compound	symmetry	case	experimental value	theory	remark	result
Ba3RuO6	C2/m	-	-	r2SCAN	-	formation energy -2.31 eV per atom
BaEu2Cu6Al3	C2/m, no. 12	biaxially strained by +3.6% in the (010) plane	-	PET-OMat-S (machine-learned potential)	-	volume 22.1 Å³ per atom
LaPt5	P6/mmm, no. 191	-	a = 5.393, c = 4.388 Å	r2SCAN	-	density 16.49 g/cm³; mean distance to the nearest neighbour 2.774 Å; lattice constant a 5.422 Å; lattice constant c 4.407 Å; mean distance from the La site to its 6 nearest neighbours 3.130 Å
Sn2BO3Br	P321, no. 150	with the lattice vectors of Pb2BO3Br	-	PBEsol	-	bulk modulus 27 GPa
A15 V3Pt	-	external pressure of 4.5 GPa	V3Pt (A15, Pm-3n) at ambient pressure: band gap 0 eV (a metal, no gap)	HSE06	-	calculated band gap 0.00 eV
Hf5Fe4Ge	P4/mmm, no. 123	-	-	LDA	without LO-TO splitting	highest zone-center phonon frequency 246 cm⁻¹
TaNbS4	Pm	-	-	MS-PBEl	-	calculated band gap 0.00 eV
Sc2MnTeO8	Cmmm, no. 65	ferromagnetic configuration	-	LDA	-	calculated band gap 0.28 eV
CoNi4Fe3	Cmm2, no. 35	-	-	PBEsol	-	net magnetic moment 1.46 μB per atom
Sr2NiReO6	I4/m, no. 87	-	-	r2SCAN	-	net magnetic moment 0.30 μB per atom
CdHgSTe	P3m1, no. 156	-	-	PBEsol	-	bulk modulus 48 GPa
TiCr2Ag9	P4/mmm, no. 123	-	-	LDA	-	density of states within about 0.4 eV of the Fermi level 0.603 states/eV per atom; spin polarisation near the Fermi level 20.16 %; largest spin moment on one atom 3.974 μB
Ba2GaO3Br	P4/nmm, no. 129	external pressure of 9 GPa	-	r2SCAN	-	hole mass (harmonic mean over directions) 2.107 m_e
HfMoTa2Si4	Pmmm	-	-	PBEsol	-	density of states within about 0.2 eV of the Fermi level 0.472 states/eV per atom
TaRu4Au	F-43m, no. 216	with the lattice vectors of TaFe4Au	-	r2SCAN	-	density of states within about 0.2 eV of the Fermi level 1.077 states/eV per atom; shear modulus (Hill average) 124.7 GPa; Young's modulus (Hill average) 343.5 GPa; elastic constant C11 614.0 GPa; elastic constant C12 392.1 GPa; elastic constant C44 134.8 GPa
GaAl3BP5	R3m, no. 160	biaxially strained by -1% in the (10-10) plane	-	PBEsol	-	mean electron effective mass 0.22 electron masses